[rVV10] C4H8N10O8 (space group P-1, No. 2), -0.8% (010) biaxial strain (remark: doubtful): mean electron effective mass = 4.48 electron masses
[MS2] Ga2Se2Te (space group I41md, No. 109), (100)-plane biaxial strain: +1%, cell clamped out of plane (remark: doubtful): mean electron effective mass = 0.42 electron masses
[DFT-HSE06] ZrNb6C2N5 (space group Imm2): density of states within about 0.4 eV of the Fermi level = 0.334 states/eV per atom
[OFR2] SnPd5 (space group Pmmn, No. 59): volume = 15.3 Å³ per atom
[DFT (LDA)] ordered Hf2IrAs0.75P0.25 (space group Cm, No. 8) (remark: doubtful: it includes the strain energy of another functional's geometry): formation energy = -0.97 eV per atom
[DFT-PBEsol] CoV7 (space group Im-3m, No. 229): density of states within about 0.2 eV of the Fermi level = 1.257 states/eV per atom
[rVV10] C14H6Br2O2 (space group P-1, No. 2), 2 GPa: longest distance from C to its first shell of neighbours = 1.474 Å, change in volume = -8.881 %
[r2SCAN+D3(BJ)] Mo3TiS6Te2 (space group P3m1, No. 156), -0.8% (0001) biaxial strain: volume = 19.5 Å³ per atom
[PET-OMat-S (machine-learned potential)] Sn3NiCr2 (space group Cmmm, No. 65): volume = 19.0 Å³ per atom
[OFR2] Ni4CoFe3 (space group P4/mmm, No. 123): net magnetic moment = 1.53 μB per atom
[r2SCAN+D3(BJ)] CClN (space group Pmmn, No. 59): volume = 19.6 Å³ per atom [experiment: volume 21.63 Å³/atom (diffraction)]
[TM] ordered Zr0.5Ti0.5SeTe (space group P3m1, No. 156): density of states within about 0.2 eV of the Fermi level = 0.305 states/eV per atom
[rVV10] C8H4N2Se2 (space group P21/c), on the lattice of C8H4N2S2 (remark: doubtful): mean electron effective mass = 3.63 electron masses
[MACE-MPA-0 (machine-learned potential)] AlCuCr (space group I4mm, No. 107) (remark: not the ground state; doubtful: it relaxed to a cell whose proportions differ from the given one's by over 8%): volume = 12.8 Å³ per atom
[DFT (LDA)] ordered HfNiSi0.5Ge1.5 (space group Amm2, No. 38) (remark: doubtful: it includes the strain energy of another functional's geometry): formation energy = -0.50 eV per atom
[DFT-r2SCAN] Ta2Sr3O8 (space group R-3m, No. 166), +2% [1-100] uniaxial strain: lattice constant c = 20.03 Å, density = 6.005 g/cm³, mean distance to the nearest neighbour = 1.992 Å, shortest distance from O to its first shell of neighbours = 1.835 Å, longest distance from O to its first shell of neighbours = 1.867 Å, mean transverse strain = -0.349 %
[DFT-PBEsol] D019 Fe3Ge (space group P63/mmc), +2.4% uniaxial strain along [0001], other dimensions held: net magnetic moment = 1.58 μB per atom [experiment: unstrained Fe3Ge (Ni3Sn type, P63/mmc): saturation moment per atom 1.43 μB]
[DFT-HSE06] NbLa2LiO6 (space group R3, No. 146): mean electron effective mass = 2.08 electron masses
[DFT-HSE06] Zr2HfC2 (space group Immm, No. 71): calculated band gap = 0.00 eV
[DFT-PBEsol] Ru2Mn (space group P-3m1), on the lattice of Fe2Mn: net magnetic moment = 0.46 μB per atom
[DFT-HSE06] MoTiSe4 (space group Cmm2, No. 35): calculated band gap = 0.00 eV
[DFT-r2SCAN] FeCuCa2O3Se (space group P4/nmm, No. 129) (remark: doubtful: it includes the strain energy of another functional's geometry): formation energy = -2.05 eV per atom
[optB88-vdW] Hf2VGe2 (space group P4/mbm) (remark: doubtful: it includes the strain energy of another functional's geometry): formation energy = -0.51 eV per atom
[TASK] Nb3Al4 (space group I4/mmm): density of states within about 0.2 eV of the Fermi level = 0.597 states/eV per atom
[DFT (LDA)] W3Fe (space group Fm-3m, No. 225): volume = 14.3 Å³ per atom
[DFT-r2SCAN] Cu5Ru (space group Cmmm, No. 65), 5 GPa: density of states within about 0.2 eV of the Fermi level = 0.759 states/eV per atom, shear modulus (Hill average) = 57.93 GPa, Young's modulus (Hill average) = 159.1 GPa, Poisson's ratio (Hill average) = 0.373, longitudinal speed of sound in a polycrystal = 5.352 km/s, transverse speed of sound in a polycrystal = 2.409 km/s
[MS-PBEl] Y3PdAg2 (space group P4/mmm): density of states within about 0.2 eV of the Fermi level = 0.677 states/eV per atom
[OFR2] Ga2PdPtV2 (space group P-6m2, No. 187) (remark: not the ground state; doubtful): formation energy = -0.40 eV per atom
[MACE-MPA-0 (machine-learned potential)] Mo2As2P (space group Imm2), Imm2 order with 10% unlike pairs: volume = 16.8 Å³ per atom
[LAK] ordered Hg0.25Cd0.75S0.75Te0.25 (space group R3m, No. 160): calculated band gap = 0.00 eV
[DFT-r2SCAN] Ba3Y4O9 (space group R3), +1.2% biaxial strain in the (0001) plane: calculated band gap = 3.93 eV [experiment: unstrained Ba3Y4O9 (R3): band gap 5.59 eV (powder, diffuse reflectance)]
[DFT-PBEsol] Ni2YbAs2 (space group I4/mmm, No. 139), -1% (100) biaxial strain (remark: doubtful: the average over energy may be far from the value at the Fermi level itself, and can even change the other way): density of states within about 0.2 eV of the Fermi level = 0.940 states/eV per atom